AgCuZnSiS4 (I-4)
functional: GGA-PBEsol
volume: 18.8 Å³ per atom

Cu2SiO3 (Cmc21), -1.6% biaxial strain in the (100) plane
functional: CAM-B3LYP
calculated band gap: 6.10 eV

Sr2K2AsPO8 (Amm2)
functional: HSE06 hybrid DFT
calculated min. direct gap: 5.878 eV

ScGaN2 (Amm2)
functional: GGA-PBEsol
lowest zone-centre optic mode frequency (negative when imaginary): 65.98 cm^-1

In3Al3P5Sb (P3m1)
functional: r2SCAN+rVV10
DOS near EF (about ±0.4 eV): 0.067 states/eV per atom

delafossite YCuO2 (R-3m), +4.5% shear strain between [11-20] and [1-100]
functional: r2SCAN meta-GGA
remark: without LO-TO splitting
maximum zone-center phonon frequency (no LO-TO splitting): 679 cm^-1

BaMgAsH (P3m1)
functional: DFT-LDA
remark: doubtful
me*: 0.28 m_e

GeSi2 (Imma)
functional: GGA-PBEsol
remark: without LO-TO splitting
maximum zone-center phonon frequency (no LO-TO splitting): 495 cm^-1

CaWO4 (I41/a), +2.25% shear strain between [001] and [110]
functional: PET-MAD-S 1.6 (machine-learned potential)
E_strain: 0.720 meV per atom
stress in shear: 0.774 GPa

SrAl2Te4 (I422), -0.75% biaxial strain in the (001) plane
functional: ωB97X
calculated min. direct gap: 6.598 eV

D1a WNi4, -1.2% uniaxial strain along [110]
functional: MS-PBEl
DOS near EF (about ±0.2 eV): 0.927 states/eV per atom

Mg5Au (P4/mmm)
functional: HSE06 hybrid DFT
lowest zone-centre optic mode frequency (negative when imaginary): 74.58 cm^-1

BeCdGe2As4 (I-4), +2% uniaxial strain along [001], other dimensions held
functional: HSE06 hybrid DFT
calculated min. direct gap: 0.949 eV
E_strain: 3.058 meV per atom
σ (uniaxial, tension positive): 2.166 GPa

InPO4 (I-4)
functional: r2SCAN meta-GGA
B0: 17 GPa
experiment: InPO4 (Cmcm): bulk modulus = 97 GPa (powder, synchrotron XRD in a diamond anvil cell)

Ca3La3AlGa2Si3 (C2)
functional: mBEEF
DOS near EF (about ±0.4 eV): 0.468 states/eV per atom

W2MoC3 (Cm)
functional: r2SCAN meta-GGA
formation enthalpy: -0.23 eV per atom